chalcopyrite copper gallium diselenide; r²SCAN, at 300 K with vibrations; average volume per atom 22.0 Å³ per atom [expt.: volume 21.76 Å³/atom (293 K, diffraction)]
vanadium(III) chloride (VCl₃) (R3̄); r2SCAN meta-GGA; average volume per atom 24.7 Å³ per atom [expt.: volume 22.62 Å³/atom (diffraction)]
trigonal cesium bismuth bromide; r2SCAN meta-GGA; average volume per atom 39.7 Å³ per atom [expt.: volume 38.79 Å³/atom (diffraction)]
L12 LaPd₃; optB86b-vdW; average volume per atom 18.4 Å³ per atom [expt.: volume 18.85 Å³/atom (diffraction)]
EuCd₂P₂ (P3̄m1); RPBE; average volume per atom 24.3 Å³ per atom
LuAg₂ (I4/mmm); HSEsol; average volume per atom 19.8 Å³ per atom
tetratitanium heptoxide (Ti₄O₇) (P1̄); HSEsol; average volume per atom 10.4 Å³ per atom [expt.: volume 10.57 Å³/atom (diffraction)]
rutile nickel fluoride (P4₂/mnm); r²SCAN+U; average volume per atom 11.1 Å³ per atom [expt.: volume 11.11 Å³/atom (diffraction)]